At the r2SCAN meta-GGA level, Cs2CrF6 in I4/mmm shows a heat of formation of -3.06 eV per atom.
According to the RPA on formation and cohesion (on r²SCAN's orbitals), BaSe2S in P-421m has a RPA atomization energy per atom of 3.55 eV per atom and an E_f (RPA) of -1.23 eV per atom.
According to r2SCAN meta-GGA, scrutinyite (PbO2) (no spin) has an average volume per atom of 13.7 Å^3/atom. In experiments on PbO2 (Pbcn), the volume is 13.49 Å³/atom (diffraction).
According to r2SCAN meta-GGA, the (331) surface of Mn3Sn in Fm-3m has a workfunction of 4.11 eV.